DFT-PBE gives Al₄Ir₃Mo (Im3̄m, No. 229) a density of 11.51 g/cm³, an energy above competing phases of 124 meV/atom, a cohesive energy of 5.91 eV/atom and a states at Fermi level of 0.73 per eV per atom.

r2SCAN+rVV10 predicts that AlLaTeO₆ (P3̄1c, No. 163) has a shear modulus of 66.5 GPa and a Young's modulus of 174 GPa.

DFT (r2SCAN) gives Bi₂LaLiCs₂ (Ibam, No. 72) (non-spin-polarized) a volume of 44.8 Å³/atom.

r2SCAN with independent particles and HSE06's gap, where absorption reaches 1 per μm gives calcium pentafluoroaluminate (CaAlF₅) (Pnma, No. 62) (gap: HSE06, wavelength: 589, thickness: 500) a photon energy at which absorption reaches 1 per μm of 10.02 eV.

r2SCAN+rVV10 gives hessite (disilver telluride) a volume of 23.9 Å³/atom. When it is measured, the volume is 22.58 Å³/atom (295 K, diffraction).

PBE force theorem gives Co₉P (P4/m, No. 83) (transition: Curie) a Curie-Weiss temperature by the force theorem of 1233 K, a magnon bandwidth by the force theorem of 658 meV and a spin-wave stiffness by the force theorem of 442 meV Å².

hybrid DFT (HSE06) predicts that Al₅AuPo₈ (P4̄2m, No. 111) has a calculated band gap of 0.58 eV.

r2SCANh gives AlSbTe (Cc, No. 9) a volume of 35.1 Å³/atom.

r2SCANh gives Sr2LuSbO6 (I4/m) a calculated least direct gap of 5.60 eV and a density of 6.91 g/cm³. As measured, Sr2LuSbO6 (cubic, Fm-3m) has a density of 6.9 g/cm³.

DFT (r2SCAN) predicts that Li2Mn3S4 (I-42m) has an energy of formation of -1.23 eV/atom.

r2SCAN+rVV10 gives cubic caesium silver antimony bromide a density of 4.69 g/cm³, an energy above competing phases of -4 meV/atom and a cohesive energy of 2.88 eV/atom.

PBE force theorem, Monte Carlo gives MnPdGa4 (P42/mmc) (transition: Néel) a Néel temperature by the force theorem of 335 K.

r2SCAN+U predicts that MnCr2WO8 (Imm2) has a net moment of 0.00 μB/atom.

DFT (r2SCAN) predicts that iron(III) oxide-hydroxide (FeO(OH)) (I4₁md, No. 109) has a density of 3.75 g/cm³, an energy above competing phases of 104 meV/atom and a cohesive energy of 4.51 eV/atom. Measurements on FeO(OH) (goethite (α), Pnma) find a density of 4.3 g/cm³ (natural mineral).

r2SCAN+U predicts that Co₃LiGe₂O₈ (C2/c, No. 15) has a largest atomic moment of 2.99 μB, a magnetisation of 0.00 T and a lead of parallel spins over the best other order of -1 meV per magnetic atom.

DFT (r2SCAN) predicts that ZnSrBaF₆ (I4mm, No. 107) has a calculated least direct gap of 6.71 eV.

DFT-PBE gives Rh₃Ce₂Si₅ (Ibam, No. 72) a net moment of 0.00 μB/atom.

DFT (r2SCAN) gives HfNbCo2 (Fm-3m) a bulk modulus of 173 GPa.

TASK predicts that MgCs₂SiO₄ (I4̄, No. 82) has a calculated excess of the least direct gap over the band gap in TASK of 0.21 eV.

DFT (r2SCAN) predicts that LiV3O6 (P21/c) has an energy of formation of -2.60 eV/atom.

r2SCAN+rVV10 predicts that PbCa₄O₅ (P2₁/m, No. 11) has a volume of 14.6 Å³/atom.

optB86b-vdW predicts that caesium tetrachlorogallate (CsGaCl₄) (I4₁/a, No. 88) has a calculated band gap of 4.30 eV.

r2SCAN+rVV10 predicts that Zn₂AcGeSi (P4/nmm, No. 129) has a density of 7.56 g/cm³, an energy above competing phases of 34 meV/atom, a cohesive energy of 3.67 eV/atom and a states at Fermi level of 0.36 per eV per atom.

HSEsol gives hexagonal trisodium phosphide a calculated least direct gap of 1.10 eV, a density of 1.83 g/cm³ and an energy above competing phases of -149 meV/atom. Experimentally, Na3P (P63/mmc) has a density of 1.74 g/cm³.

a learned potential, on a structure that the potential relaxed and DFT didn't predicts that MgBaH₂Te (Pnma, No. 62) has a volume by a learned potential, on a structure that it relaxed and DFT didn't of 22.34 Å³ per atom, a formation energy by a learned potential, on a structure that it relaxed and DFT didn't of -0.857 eV per atom and an energy above rivals by a learned potential, on a structure that it relaxed and DFT didn't of 137 meV per atom.

DFT-PBE gives costibite CoSbS (Pmn21) a volume of 17.2 Å³/atom. As measured, it has a volume of 17.15 Å³/atom (diffraction).

r2SCAN+rVV10 gives TlNa₄Cl₅ (C2/m, No. 12) an energy of formation of -1.93 eV/atom.

hybrid DFT (HSE06) gives LaF3 (P63/mmc) an energy of formation of -4.33 eV/atom. Measurements on LaF3 (P-3c1) find a formation enthalpy of -1700 kJ/mol, or -4.405 eV/atom.

DFT-PBE predicts that cobaltite (cobalt arsenide sulfide) has a net moment of 0.00 μB/atom.

DFT (r2SCAN) gives Fe₂NaAsN (Cmcm, No. 63) a net moment of 0.00 μB/atom.

PBEsol+U+V (U and V by linear response) predicts that CoBaO₂ (P3₁21, No. 152) has a largest moment of an atom by PBEsol+U+V of 2.40 μB.

r2SCAN+U+rVV10 gives Cr₂MnO₂F₄ (P4₂/mnm, No. 136) a net moment of 0.00 μB/atom.